{"compound": "rhombohedral KNaBa2Br6", "space_group": "R3", "system": "(0001) biaxial strain, ε_∥ = +1.5%, ε_⊥ = 0", "method": "r2SCAN", "computed smallest direct gap [eV]": 5.085}
{"compound": "rock-salt GeC", "method": "HSE06", "computed band gap [eV]": 0.00}
{"compound": "tetragonal Pb2ClF5", "space_group": "I4mm", "method": "HSE06", "volume [Å³ per atom]": 24.7}
{"compound": "hexagonal V2NAs", "space_group": "P6_3/mmc", "method": "PBEsol", "computed band gap [eV]": 0.00}
{"compound": "hexagonal YSi2", "system": "ε = +3.6% along [1-100], all other strain components zero", "method": "HSE06", "lowest optical phonon at the zone centre (negative if imaginary) [cm⁻¹]": 129.6}
{"compound": "rhombohedral ordered AlP0.2Sb0.8", "space_group": "R3m", "method": "PBEsol", "bulk modulus [GPa]": 58}
{"compound": "β-cristobalite SiO2", "space_group": "I-42d", "system": "+1.6% biaxial strain parallel to (001)", "method": "r²SCANh", "volume [Å³ per atom]": 15.4, "experiment": "unstrained SiO2 (P3221): volume = 12.56 Å³/atom (diffraction)"}
{"compound": "rhombohedral Na2LiAu3C6", "space_group": "R32", "method": "HISS", "volume [Å³ per atom]": 19.9}
{"compound": "cubic MgHfRuRh", "space_group": "F-43m", "method": "PBEsol", "elastic Debye temperature [K]": 363.6}
{"compound": "tetragonal Pt2CuSi", "space_group": "P4/mmm", "system": "cell parameters taken from Rh2CuSi", "method": "PBEsol+SOC", "density of states within about 0.2 eV of the Fermi level [states/eV per atom]": 0.404, "mean Fermi velocity [10⁵ m/s]": 5.551}
{"compound": "PbSe2", "space_group": "I4/mcm", "method": "r2SCAN", "remark": "without LO-TO splitting", "highest zone-center phonon frequency [cm⁻¹]": 270}
{"compound": "Si7C5", "space_group": "P31m", "method": "TPSS", "volume [Å³ per atom]": 11.7}
{"compound": "rhombohedral In5AlSb6", "space_group": "R3", "method": "LDA", "remark": "doubtful: it includes the strain energy of another functional's geometry", "formation energy [eV per atom]": -0.11}
{"compound": "NaHS", "space_group": "I4/m", "method": "PBEsol", "computed smallest direct gap [eV]": 2.824}
{"compound": "Hf5In", "space_group": "P-62m", "method": "PET-OMat-S (machine-learned potential)", "lowest optical phonon at the zone centre (negative if imaginary) [cm⁻¹]": 66.93}
{"compound": "Sn2PbSi", "space_group": "C2", "method": "r2SCAN", "formation energy [eV per atom]": 0.17}
{"compound": "triclinic Mg2BiAsP2", "space_group": "P1", "method": "HSE06", "formation energy [eV per atom]": -0.33}
{"compound": "cubic La2InGe", "space_group": "Fm-3m", "method": "HSE06", "density of states within about 0.2 eV of the Fermi level [states/eV per atom]": 0.638, "mean Fermi velocity [10⁵ m/s]": 5.114}
{"compound": "BaPbSe2", "space_group": "P63/mmc", "system": "on the lattice of BaCaSe2", "method": "HSE06", "computed smallest direct gap [eV]": 1.895}
{"compound": "YPd6Al", "space_group": "P4/mmm", "method": "MACE-MPA-0 (machine-learned potential)", "lowest optical phonon at the zone centre (negative if imaginary) [cm⁻¹]": 79.34}
{"compound": "La2BCl", "space_group": "R-3m", "method": "HSE06", "lowest optical phonon at the zone centre (negative if imaginary) [cm⁻¹]": -265.9}
{"compound": "Rh", "space_group": "R-3m", "method": "r2SCAN", "lattice constant a [Å]": 2.691, "lattice constant c [Å]": 19.73, "density [g/cm³]": 12.43, "mean distance to the nearest neighbour [Å]": 2.677, "experiment": "Rh (fcc, Fm-3m): density = 12.5 g/cm³ (298 K)"}
{"compound": "orthorhombic RbAsSe3", "space_group": "Immm", "method": "r2SCAN", "remark": "doubtful", "hole mass (harmonic mean over directions) [m_e]": 0.769}
{"compound": "wurtzite ZnTe", "space_group": "P63mc", "system": "+2.25% shear strain between [0001] and [1-100]", "method": "PET-MAD-S 1.6+D3(BJ) (machine-learned potential)", "mean lattice thermal conductivity at 300 K [W/(m K)]": 27.42, "lattice thermal conductivity across the c axis at 300 K [W/(m K)]": 27.09, "lattice thermal conductivity along the c axis at 300 K [W/(m K)]": 28.09, "mean lattice thermal conductivity at 300 K with a single isotope of each element [W/(m K)]": 28.73, "experiment": "unstrained ZnTe (F-43m): thermal conductivity = 0.18 W/(cm K), or 18 W/(m K) (300 K, lattice part), thermal conductivity = 18 W/(m K) (300 K); unstrained ZnTe (cubic, F-43m): thermal conductivity = 0.18 W/(cm K) (300 K)"}
{"compound": "tetragonal ScZn2Sb", "space_group": "I4/mmm", "method": "r2SCAN", "density of states within about 0.2 eV of the Fermi level [states/eV per atom]": 0.548, "mean Fermi velocity [10⁵ m/s]": 6.220, "Drude plasma energy (mean over directions) [eV]": 5.671, "Drude plasma energy (in the basal plane) [eV]": 5.535, "Drude plasma energy (along c) [eV]": 5.935, "resistivity times mean free path, ρλ (mean over directions) [10⁻¹⁶ Ω m²]": 10.73}
{"compound": "hexagonal Mo2N", "space_group": "P6_3/mmc", "method": "LDA", "volume [Å³ per atom]": 11.5, "experiment": "Mo2N (I41/amd): volume = 11.76 Å³/atom (diffraction)"}
{"compound": "orthorhombic Ga5AlN6", "space_group": "Cmmm", "system": "+2% biaxial strain parallel to (001)", "method": "r2SCAN", "energy relative to the unstrained cell [meV/atom]": 8.047, "mean in-plane stress, positive in tension [GPa]": 6.675}
{"compound": "monoclinic Y6Sb3TeSe2", "space_group": "C2/m", "method": "r2SCAN", "density of states within about 0.4 eV of the Fermi level [states/eV per atom]": 0.381, "highest zone-centre vibration of the computed cell [cm⁻¹]": 194.1, "energy of mixing from Y2SbTe and Y2SbSe in the P4/mmm structure [meV/atom]": -0.719}
{"compound": "Nb10MnRe", "space_group": "I4/mmm", "method": "r²SCAN+rVV10", "volume [Å³ per atom]": 16.9}
{"compound": "cubic Co8N", "space_group": "Fm-3m", "system": "+1.5% [001]/[110] shear strain", "method": "SevenNet-0 (machine-learned potential)", "lowest optical phonon at the zone centre (negative if imaginary) [cm⁻¹]": 116.2}
{"compound": "tetragonal Cr3FeAl4", "space_group": "P4/mmm", "method": "HSE06", "remark": "not the ground state; doubtful", "lowest optical phonon at the zone centre (negative if imaginary) [cm⁻¹]": 119.3}
{"compound": "rhombohedral Sn4PbSi3", "space_group": "R3m", "system": "cell parameters taken from Sn4GeSi3", "method": "r2SCAN", "density of states within about 0.2 eV of the Fermi level [states/eV per atom]": 0.148}